First-principles data

| crystal | space group | system | method | remark | result | experimental value |
|---|---|---|---|---|---|---|
| olivine-type Al2MgS4 | - | - | r²SCANh | - | V/N 19.1 Å³/atom | volume 19.10 Å³/atom (diffraction) |
| gamma-LiFeO2 | I41/amd | - | r²SCAN+U | - | V/N 8.9 Å³/atom | - |
| TiP3N6 | C2/c | - | r²SCAN+rVV10 | - | formation enthalpy -0.77 eV atom⁻¹ | - |
| Bi2S5 (bismuth sulfide) | C2 | - | r²SCAN+rVV10 | - | V/N 26.8 Å³/atom | - |
| MnCo2As | P4/nmm | (001) surface | r2SCAN | - | surface energy per unit area 0.85 J/m² | - |
| NaLiTi2H2F12 | P1 | - | r²SCAN0 | - | computed bandgap 7.97 eV | - |
| AlHfVO6 (aluminum hafnium vanadium oxide) | P21/m | - | r2SCAN | - | ρ_calc 5.90 g/cm3; energy relative to competing phases 81 meV per atom; crystal binding energy relative to isolated atoms 6.61 eV atom⁻¹ | - |
| BaMgWO5 | P21/c | - | r2SCAN | - | V/N 14.7 Å³/atom | - |
| Pd8Sb (palladium antimonide) | I4/mmm | (100) slab | r2SCAN | - | surface energy per unit area 1.53 J/m² | - |
| ScNbO3 (scandium niobium oxide) | Pbca | - | r2SCAN | - | formation enthalpy -3.19 eV atom⁻¹ | - |
| BaTcO3 (barium technetium oxide) | P63/mmc | - | HSE06 | - | V/N 13.8 Å³/atom | - |
| La-Fe-Ga compound LaFe4Ga8 | I4/mmm | - | r2SCAN | - | magnetic moment per atom 0.00 μ_B/atom | - |
| V-Pd-Cu compound VPd5Cu2 | P4/mmm | - | r2SCAN | - | incompressibility 179 GPa | - |
| Fe2Ca2SrO5Cl2 | I4/mmm | - | r2SCAN | - | modulus of rigidity 46 GPa; E 114 GPa | - |
| La3NiInS7 | P63 | - | r2SCAN | the magnetic order is undecided | magnetic moment per atom 0.17 μ_B/atom | - |
| V2Ti4Sr5KN12 | P4mm | - | PBEsol | - | V/N 14.0 Å³/atom | - |
| Cr-Rh-Pt compound CrRhPt2 | P4/mmm | (111) slab | r2SCAN | - | work function φ 5.03 eV | - |
| InAlSnO4 (indium aluminum tin oxide) | Pnma | - | r²SCAN+rVV10 | - | computed bandgap 0.00 eV | - |
| Th6P5 (thorium phosphide) | C2/m | treated as non-magnetic | HSE06 | - | formation enthalpy -1.55 eV atom⁻¹ | - |
| Nb2SeO6 | P21 | - | r²SCAN+rVV10 | - | V/N 14.0 Å³/atom | - |
| Mn-Co-Ga compound Mn2CoGa2 | I4/mmm | - | r2SCAN | - | magnetic moment per atom 1.25 μ_B/atom | - |
| Sr3O6S | I41/amd | - | r2SCAN | - | magnetic moment per atom 0.00 μ_B/atom | - |
| Ni2TeS | P1 | - | r²SCAN+rVV10 | - | V/N 17.0 Å³/atom | - |
| BiCrO3 (bismuth chromium oxide) | Ima2 | - | r²SCAN+U | - | largest altermagnetic splitting between spin-up and spin-down bands 0.31 eV; average altermagnetic spin splitting 0.056 eV; E(lowest non-altermagnetic order) − E(lowest altermagnetic order) 0.0 meV per magnetic atom | - |